First-principles data

crystal & symmetry & case & lab value & method & calculated band gap [eV] \\
\hline
rhombohedral MgCdO$_2$ & R3m & P = 4 GPa & - & GW (G0W0 from r2SCAN) & 2.3 \\
tetragonal AgInSn$_2$ & P4/mmm & sheared by +6.75% between the [100] and [001] axes & - & HISS & 0.0 \\
tetragonal Rb$_2$SCl$_4$IBr & I4mm & - & - & GW (G0W0 from HSE06) & 3.3 \\
trigonal TaV$_2$SiC$_4$ & P3m1 & - & - & hybrid DFT (HSE06) & 0.0 \\
KRb3AuICl2 & Pm & - & - & hybrid DFT (HSE06) & 3.8 \\
rhombohedral WSSe & R3m & ε$_{biax}$ = +0.5% in the (0001) plane & WSSe (R3m): optical gap = 1.77 eV (film, 1 layer, 295 K, micro-photoluminescence peak) & B3LYP & 1.9 \\
orthorhombic tridymite (SiO2) & C2221 & +1% biaxial strain in the (001) plane, other dimensions held & unstrained SiO2 (phase not stated): band gap = 9.0 eV (300 K) & DFT (LDA) & 5.9 \\
W2S3Te & P3m1 & - & - & TASK & 0.5 \\
calcium carbide-II & - & - & - & hybrid DFT (HSE06) & 3.2 \\
Al8Si & I4/mmm & - & - & hybrid DFT (HSE06) & 0.0 \\
monoclinic BAl$_3$P$_3$As & Pm & - & - & DFT-PBEsol & 0.6 \\
tetragonal Nb$_3$Mn$_2$Ag & P4/mmm & - & - & hybrid DFT (HSE06) & 0.0 \\